Computed values

Task: estimate the DFT (PBEsol) result for LiRuPdIn in F-43m (remark: without LO-TO splitting).
Answer: highest optical phonon frequency at Γ 379 cm-1

Task: estimate the DFT (PBEsol) result for Ti6N in P-31m (+1.5% (0001) biaxial strain).
Answer: cell volume per atom 15 Å³/atom

Task: estimate the DFT (r2SCAN) result for Ag3CuIn2 in Pm.
Answer: lowest optical phonon frequency at Γ (imaginary shown as negative) 55.82 cm-1

Task: estimate the DFT-LDA result for Be3Hg2ZnS6 in P3m1.
Answer: cell volume per atom 18 Å³/atom

Task: estimate the DFT (r2SCAN) result for Y3Bi5O4 in C2 (remark: without LO-TO splitting).
Answer: highest optical phonon frequency at Γ 684 cm-1

Task: estimate the DFT (PBEsol) result for Mg4IrCu in I422.
Answer: bulk modulus 72 GPa

Task: estimate the LAK result for Ba4AsBr2Cl3 in Imm2 (remark: doubtful: it includes the strain energy of another functional's geometry).
Answer: E_f -2.5 eV atom⁻¹

Q: What does DFT (PBEsol) give for CaZnSi in P63/mmc?
A: The (ρλ)_c is 61.62 10⁻¹⁶ Ω m².

Q: What does DFT (r2SCAN) give for Ge5SiN8 in R-3m (remark: doubtful)?
A: The c-axis κ_lat at 300 K is 50.99 W/(m·K).

Task: estimate the DFT (r2SCAN) result for TaTiMo3 in I4mm.
Answer: bulk resistivity at room temperature 11 μΩ-cm

Q: What does OFR2 give for WNi3 in Pm-3m?
A: The cell volume per atom is 12 Å³/atom.

Task: estimate the rVV10 result for SbNSe in P21/c.
Answer: E_f -0.1 eV atom⁻¹

Task: estimate the DD-r2SCANH result for MgYScHfO6 in R3 (under biaxial strain of -3.6% in the (0001) plane, other dimensions fixed).
Answer: calculated direct band gap 7.672 eV

Task: estimate the DFT-LDA result for TiCu3 in Pm-3m (remark: doubtful).
Answer: cell volume per atom 12 Å³/atom

Q: What does PET-OMat-S (machine-learned potential) give for Mg2CoZn3 in R-3m?
A: The E_f is -0.2 eV atom⁻¹.

Q: What does DFT (PBEsol) give for PdMn7 in Fm-3m (-1% (001) biaxial strain) (remark: doubtful: the cells may be in different spin or electronic states, so their differences needn't come from the stated change)?
A: The magnetization M is 0.3 Bohr magnetons per atom.

Q: What does BLYP give for AgPN2 in I-42d?
A: The cell volume per atom is 12 Å³/atom.

Task: estimate the DFT (PBEsol) result for NaZn2AlS4 in I-42m.
Answer: G_VRH 20.64 GPa, Hill Young's modulus E_H 55.77 GPa, elastic stiffness coefficient c11 86.31 GPa, elastic stiffness coefficient c12 52.02 GPa and elastic stiffness coefficient c13 54.37 GPa

Task: estimate the DFT (r2SCAN) result for RuPb2 in I4/mcm (at 1.5 gigapascals) (remark: without LO-TO splitting).
Answer: highest optical phonon frequency at Γ 179 cm-1

Q: What does DFT (r2SCAN) give for GaAlAsSb in Pmc21 (-0.5% (100) biaxial strain)?
A: The calculated bandgap is 0.6 eV.

Task: estimate the SevenNet-0 (machine-learned potential) result for Hg2SnPbAs4 in I-42m (lattice fixed to that of Hg2SnGeAs4) (remark: without LO-TO splitting).
Answer: highest optical phonon frequency at Γ 224 cm-1

Task: estimate the PET-OMat-S+D3(BJ) (machine-learned potential) result for ZrMo2O8 in C2/m (applied [100]–[010] shear of +3.38%).
Answer: lowest optical phonon frequency at Γ (imaginary shown as negative) 68.06 cm-1

Q: What does r2SCAN+SOC give for Ti2MoAl3 in Cmmm?
A: The cell volume per atom is 16 Å³/atom.

Task: estimate the optB88-vdW result for BaHOBr in P63mc.
Answer: E_f -2.3 eV atom⁻¹

Q: What does DFT (PBEsol) give for In2AlSb3 in I-4m2 (lattice fixed to that of In2GaSb3) (remark: doubtful: a control may not isolate what it is meant to, or may not be quite as described)?
A: The average nearest-neighbour interatomic distance is 2.747 Å and the avg. NN distance at the Al site (4 neighbors) is 2.693 Å.

Task: estimate the DFT (r2SCAN) result for FrIrF6 in R-3 (remark: doubtful: two programs disagree under PBEsol).
Answer: lattice parameter a 7.968 Å

Q: What does mBEEF give for MgTe in P42/mnm?
A: The cell volume per atom is 35 Å³/atom.
In the lab, MgTe (P63mc) shows a volume of 33.00 Å³/atom (diffraction).

Task: estimate the hybrid DFT (HSE06) result for TaVPt6 in Cmmm.
Answer: density of states within about 0.4 eV of the Fermi energy 0.438 states/eV per atom, spin polarization around the Fermi energy 21.70 %, G_VRH 119.0 GPa, Hill Young's modulus E_H 311.0 GPa, highest zone-center phonon frequency of the computed cell 216.0 cm-1 and maximum local spin moment 1.829 μ_B

Task: estimate the hybrid DFT (HSE06) result for Sc2MnNbO7 in Cm (remark: doubtful).
Answer: electron band mass 5.92 m_e

Task: estimate the hybrid DFT (HSE06) result for HfAuIn in F-43m (-1% (001) biaxial strain).
Answer: calculated bandgap 0.6 eV

Task: estimate the SCAN result for Pb3SnSeTe3 in P4/mmm (+3% (001) biaxial strain).
Answer: cell volume per atom 34 Å³/atom

Task: estimate the rVV10 result for ZrMoSe4 in C2/m.
Answer: lowest optical phonon frequency at Γ (imaginary shown as negative) 77.89 cm-1